Simulation summary

formula  space group  case  functional  remark  result  measured
CaPtAl  Pbcm  neutral Pt antisite on the Ca site, supercell of 24 atoms  r2SCAN+SOC  -  DOS within ~0.4 eV of EF 0.408 states/eV per atom  -
BiGaO3  R-3  S dopant on an O site, 1 of 24 replaced  vdW-DF-cx  doubtful: it includes the strain energy of another functional's geometry  substitutional energy 2.19 eV  -
Ba2In2O5  C2/m  Mg dopant on an In site, 1 of 8 replaced  GGA-PBEsol  -  computed energy of the lowest unoccupied state relative to the highest occupied state 0.000 eV  -
NbRhCu4  F-43m  Hf dopant on a Nb site, 1 of 4 replaced  r2SCAN-L  -  DOS within ~0.4 eV of EF 0.463 states/eV per atom  -
Ga3AlP2Sb2  Pmm2  neutral Ga antisite on the Al site, supercell of 32 atoms  r²SCAN  -  computed maximum bandgap in the neighbourhood of the Fermi energy 0.576 eV; computed energy of the lowest unoccupied state relative to the highest occupied state 0.576 eV  -
Ba8Sr6Ir  R-3  K dopant on a Ba site (12-fold site), 1 of 16 replaced  optB88-vdW  doubtful: it includes the strain energy of another functional's geometry  substitutional energy -0.01 eV  -
Pt2Al  I4/mmm  neutral O interstitial, supercell of 27 atoms  LDA  -  DOS within ~0.4 eV of EF 0.352 states/eV per atom  -
InGa5S6  P3m1  Cd substituting for In, 1 in 4  r2SCAN+D3(BJ)-ATM  -  total magnetic moment per cell 0.996 Bohr magnetons; largest single-site spin moment (m_max) 0.080 Bohr magnetons  -
NbMoGe4  C2/m  Re dopant on a Mo site, 1 of 6 replaced  HISS  -  DOS within ~0.4 eV of EF 0.237 states/eV per atom  -
Ca6SnSiO2  Fm-3m  -  M06-SX  -  computed bandgap 0.48 eV  -
In2GaTe2Se  Imm2  (100)-oriented surface, 6.3 Å thick film  r²SCAN  -  E_vac − EF 4.71 eV  -
Ba3SrTa2O9  P-3m1  -  HSE  -  computed bandgap 4.59 eV  -
FrZnBi  P-6m2  -  PET-MAD-S 1.6 (machine-learned potential)  -  C44 8.34 GPa; νH 0.254; longitudinal acoustic velocity (polycrystalline average) 2.366 km s⁻¹; aggregate shear-wave velocity VS 1.359 km s⁻¹; Debye temperature ΘD from the average sound velocity 131.3 K  -
La2RhAs2  P63/mmc  -  HSE  -  DOS within ~0.4 eV of EF 0.444 states/eV per atom  -
Sc3CuAl2  -  (101) film, approximately 12 Å thick, {310} in cubic notation, with indium replacing the outermost aluminum  r²SCAN  -  computed bandgap 0.00 eV  -
Cs4Na4Tl4Bi3Sb  R3m  -  GGA-PBEsol  -  energy of mixing ΔE_mix (reference states: CsNaTlBi and CsNaTlSb, both in space group R3m) 0.276 meV/atom  -
anti-bixbyite Mg3N2  -  Pb dopant on a Mg site, 1 of 24 replaced  mBEEF  -  computed maximum bandgap in the neighbourhood of the Fermi energy 0.934 eV; computed energy of the lowest unoccupied state relative to the highest occupied state 0.934 eV  undoped Mg3N2 (Ia-3): band gap = 2.8 eV
Ti2Pd3  C2/m  Cd dopant on a Ti site, 1 of 12 replaced  r2SCAN+D3(BJ)-ATM  doubtful: it includes the strain energy of another functional's geometry  substitutional energy 0.44 eV  -
Ti4Ge2AlPb  P2/m  -  r²SCAN  -  unit cell dimension a 6.045 Å; lattice parameter b 3.519 Å; calculated density 6.267 g/cm3; mean distance to the closest neighbouring atom 2.599 Å; mean separation ⟨d⟩ between aluminum and its 6 closest neighbors 2.859 Å  -
zinc-blende GaN  -  Sb dopant on a Ga site, 1 of 16 replaced  GGA-PBEsol  -  substitutional energy 4.43 eV  -
W3Mo  P4/mmm  -  r²SCAN  -  unit cell dimension a 4.472 Å; unit-cell parameter c 3.168 Å  -
Hf2AlN  R-3m  neutral Al interstitial, supercell of 28 atoms  optB86b-vdW  -  DOS within ~0.4 eV of EF 0.427 states/eV per atom  -
Cd6Te3S2Se  Cm  -  GGA-PBEsol  -  cell volume per atom 29.8 A^3/atom  -
Sc5Te2  Cmcm  neutral Te interstitial, supercell of 28 atoms  r2SCAN+SOC  -  DOS within ~0.4 eV of EF 0.862 states/eV per atom  -
Na2CoSnO4  P2/m  Pb substituting for Sn, 1 in 4  HSE03  -  computed maximum bandgap in the neighbourhood of the Fermi energy 2.017 eV; computed energy of the lowest unoccupied state relative to the highest occupied state 2.017 eV; total magnetic moment per cell 12 Bohr magnetons; largest single-site spin moment (m_max) 2.696 Bohr magnetons  -
Ca2HfO4  Pbam  (100)-oriented surface, 14.2 Å thick film  mTASK  -  electron affinity 0.73 eV  -
Ti3AgAl4  P2/m  W dopant on a Ti site (next to 8 Al and 4 Ti), 16.7% W doping  r2SCAN+SOC  -  DOS within ~0.4 eV of EF 0.575 states/eV per atom  -
PtCoO2  R-3m  Te dopant on a Co site, 1 of 7 replaced  rev-vdW-DF2  doubtful: it includes the strain energy of another functional's geometry  substitutional energy 4.39 eV  -
YScIn2N4  P21/m  (010)-oriented surface, 8.3 Å thick film  HSE  -  computed direct gap Eg,dir 0.902 eV  -
CaCu2As2  Cmme  -  r2SCAN+rVV10  -  DOS within ~0.4 eV of EF 0.276 states/eV per atom  -
Ca4PdIn  C2/c  (001) surface, 5.6 Å film  rev-vdW-DF2  -  computed bandgap 0.00 eV  -
HfZrMo  I4mm  -  MACE-MPA-0 (machine-learned potential)  without LO-TO splitting  highest phonon wavenumber at q = 0 (without LO–TO splitting) 146 1/cm  -